| Formula | Space group | System | Theory | Remark | E_vac − E_CBM [eV] | expt. |
|---|---|---|---|---|---|---|
| rhombohedral GaAlNAs | R3m | (11-20) face, 7.1 Å film | DFT-LDA | - | 4.20 | - |
| hexagonal gallium(III) phosphide | - | (10-10) face, 10.0 Å film | HSE06@PBE | - | 3.52 | GaP (F-43m): electron affinity 3.8 eV |
| trigonal ordered In0.5Ga0.25Al0.25N | P3m1 | (11-20) face, 8.4 Å film | GGA-PBE | - | 4.60 | - |
| tetragonal sodium carbide | I4_1/acd | (110) face, 11.9 Å film | HSE06@PBE | - | 1.45 | - |
| orthorhombic ordered WS1.5Se0.5 | Pmc2_1 | two-dimensional crystal, 2 layers | PBE+D3(BJ) | doubtful | 4.34 | - |
| magnesia | - | (001)-oriented film, about 8 Å thick | HSE06@PBE | - | 1.38 | - |
| trigonal In2CO | P3m1 | (11-20) face, 3.7 Å film | GGA-PBEsol | - | 4.78 | - |
| BiSbSeTe2 | - | two-dimensional crystal | GGA-PBE | doubtful | 4.57 | - |
| orthorhombic gallium aluminum arsenide Ga2AlAs3 | Imm2 | (010) face, 12.1 Å film | DFT-LDA | - | 4.45 | - |
| monoclinic ordered Hf0.5Zr0.5O2 | P2_1/m | (001) face, 14.3 Å film | HSE06@PBE | doubtful: the cells may differ in a second way, such as a distortion that only some of them made, so their differences needn't come from the stated change | 1.43 | - |
| tetragonal STO | I4/mcm | (100) face, 8.3 Å film | r2SCAN+D3(BJ)-ATM | - | 3.58 | SrTiO3 (perovskite, Pm-3m): electron affinity 4.1 eV (single crystal) |
| In2Al3AsSb4 | R3m | (11-20) surface, 8.9 Å film | GGA-PBE | - | 3.96 | - |
| scheelite-type silver perrhenate | - | (001) face, 8.7 Å film | PBE0@PBE | - | 4.43 | - |
| SbAsI6 | R3 | sheet, 2 layers | PBE0@PBE | doubtful | 3.39 | - |
| Sn2SiGe3 | Cm | (010) surface, 6.3 Å film, hydrogen-capped | PBE+D3(BJ) | - | 3.42 | - |
| rhombohedral ordered Mg0.5Zn0.5O | R3m | (11-20) face, 4.8 Å film | GGA-PBEsol | - | 3.53 | - |